With r²SCAN, we obtain for Sn6SSeTe4 in Cm (remark: doubtful: the gap is so narrow that the bands may be inverted) a hole eff. mass (directional harmonic avg.) of 0.108 mₑ.
Calculations on Ni4GeSi3 in P4mm with r²SCAN (remark: without LO-TO splitting) yield an ω_max(Γ) of 393 1/cm.
Calculations on SO2Cl2 in Fdd2 (at 4 GPa) with HSE06+D3 yield a unit-cell edge length a of 9.568 Å, a b of 13.84 Å, a lattice parameter c of 5.349 Å, a mass density of 2.531 g/cc, a mean nearest-neighbor separation of 1.629 Å and a shortest center-to-vertex distance in the O coordination polyhedron of 1.406 Å.
With r²SCAN, we obtain for CrNb2Ti2N5 in R-3m (R-3m-type order, 14% pairs of dissimilar atoms) a density of states N(E) averaged over approximately E_F ± 0.4 eV of 0.417 states/eV per atom, a spin polarization near the Fermi level of 2.12 %, a largest on-site spin moment of 2.458 Bohr magnetons and a relative energy vs. the R-3m ordering with 29% heteroatomic pairs of 15.26 meV per atom.
Calculations on C4H6Cl10Si4 in P-1 with DD-RSH-CAM yield a calculated energy band gap of 8.6 eV.
With PBEsol+DMFT, we obtain for Ga2Co5Fe in I4/mmm (+1% [100] uniaxial strain) a max. long-lived d moment (PM state) of 2.519 Bohr magnetons and a largest equal-time local magnetic moment of any d shell of 2.751 Bohr magnetons.
With PBEsol+DMFT, we obtain for GaMo2C MAX phase a max. long-lived d moment (PM state) of 0.107 Bohr magnetons, a largest equal-time local magnetic moment of any d shell of 1.748 Bohr magnetons and a quasiparticle mass renormalization of 1.099.
Calculations on AuNb3 in Pm-3n (-0.75% [001] uniaxial strain) with rMS-RPBEl yield a calculated energy band gap of 0.0 eV. In experiments on unstrained AuNb3 (Pm-3n), the band gap is 0 eV (a metal, no gap).
Calculations on ordered GaI0.5Br0.5 in C2/m with r2SCAN+D3(BJ) yield a cell volume per atom of 34 Å³ per atom.
Calculations on MoHf2Si2 in C2/m (using the Hf2FeSi2 cell parameters) with r²SCAN yield a calculated energy band gap of 0.0 eV.
Calculations on AuUCsTe3 in Cmcm ((010) in-plane biaxial strain of +1.2%) with v2-sregTM yield a magnetic moment per atom of 0.3 Bohr magnetons per atom.
Calculations on SiBi4Se7 in P-3m1 ((0001) in-plane biaxial strain of -4.5%) with r2SCAN+rVV10 yield a calculated energy band gap of 0.5 eV.
Calculations on Ni3PtFe2Mn2 in I4mm with PET-OMat-S (machine-learned potential) yield a bulk modulus B_0 of 138 GPa.
Calculations on MnFe2B2 in P4/mbm with PBEsol yield an E_form of -0.3 eV/atom.
Calculations on TaRuAgO6 in P312 with r²SCAN yield a density of states N(E) averaged over approximately E_F ± 0.2 eV of 0.245 states/eV per atom, a spin polarization near the Fermi level of 90.86 % and a largest on-site spin moment of 1.693 Bohr magnetons.
With HISS, we obtain for tetragonal YC2 (sheared by +5.4% between the [100] and [001] axes) a calculated energy band gap of 0.0 eV. In the lab, unstrained YC2 (CaC2 type (C11a), body-centred tetragonal, I4/mmm) shows a band gap of 0 eV (a metal, no gap).
Calculations on CdPb2S3 in I4/mmm with HSE06 yield a calculated smallest direct gap of 1.525 eV.
With PET-OMat-S (machine-learned potential), we obtain for Ga2Cu3Ti5 in P3m1 a shear modulus (VRH average) of 18.27 GPa, an E_VRH of 51.45 GPa, a stiffness matrix element C11 of 97.51 GPa, a stiffness matrix element C12 of 83.19 GPa, a stiffness matrix element C13 of 80.85 GPa and a stiffness matrix element C33 of 185.6 GPa.
With rVV10, we obtain for WS3 in P-1 a cell volume per atom of 20 Å³ per atom.
Calculations on Co3N2 in I4/mmm with PBEsol yield a magnetic moment per atom of 0.1 Bohr magnetons per atom.
With PBEsol, we obtain for Al2Au2Li2Sr in R-3m (remark: without LO-TO splitting) an ω_max(Γ) of 361 1/cm.
Calculations on ZrP2O6F2 in P-3m1 with rev-vdW-DF2 yield a stiffness matrix element C33 of 17.14 GPa, a stiffness matrix element C44 of 27.29 GPa and a Poisson's ratio ν_H in the Hill approximation of 0.190.
With Stillinger-Weber (force field), we obtain for Cd2HgZnSe4 in Pm a cell volume per atom of 26 Å³ per atom.
Calculations on WTi8 in I4/mmm with PBEsol yield a cell volume per atom of 16 Å³ per atom.